First-principles data

formula & space group & system & method & result & measured \\
\hline
NiAlGe & F-43m & at 8 GPa & DFT-LDA & cell volume per atom 13.3 Å3/atom & - \\
LAO & No. 74 & same cell size and shape as YAlO3 & DFT (PBEsol) & wavenumber of the lowest-lying optical phonon at the Brillouin zone centre (negative if imaginary) -26.20 cm⁻¹; average high-frequency dielectric constant 4.826; static refractive index n(0) averaged over directions 2.197 & unstrained LaAlO3 (R-3c): refractive index 2 (at 1240 nm, spectroscopic ellipsometry); unstrained LaAlO3 (phase not stated): electronic permittivity 4 \\
RaSr2Se3 & P-3m1 & -1% biaxial strain in the (11-20) plane & hybrid DFT (HSE06) & calculated lowest direct bandgap 3.356 eV & - \\
Al4PAs2Sb & P-4m2 & - & DFT-LDA & elastic tensor component C33 106.0 GPa; elastic tensor component C44 49.41 GPa; polycrystalline Poisson's ratio ν (Hill average) 0.275; Vickers hardness (empirical model) 5.863 GPa; polycrystalline longitudinal elastic wave velocity v_l 5.833 km/s; polycrystalline transverse sound velocity 3.248 km/s & - \\
Rb2AsF5 & No. 107 & - & SCAN+rVV10 & cell volume per atom 18.4 Å3/atom & - \\
AuCdGaTe3 & Cm & - & GAM & enthalpy of formation -0.27 eV/atom & - \\
Bi2Ba2O5 & No. 14 & - & hybrid DFT (HSE06) & calculated lowest direct bandgap 3.097 eV & - \\
NiZn5O6 & No. 12 & - & DFT (PBEsol) & total magnetic moment per atom 0.17 Bohr magnetons per atom & - \\
Sr2Ca2SbBiO & No. 107 & -1% uniaxial deformation along [001] & BLYP & cell volume per atom 29.6 Å3/atom & - \\
silicon carbide & No. 65 & +4.5% shear, axes [010] and [100] & GFN1-xTB (tight binding) & energy relative to the unstrained structure 1.308 meV atom⁻¹; shear stress τ 0.619 GPa & - \\
3R-molybdenum disulphide & No. 160 & +1.5% uniaxial deformation along [11-20] & r²SCAN+D3(BJ) & energy relative to the unstrained structure 2.461 meV atom⁻¹; tension-positive uniaxial stress 3.044 GPa & - \\
Ag4Rb3KSe4 & No. 107 & - & hybrid DFT (HSE06) & enthalpy of formation -0.76 eV/atom & - \\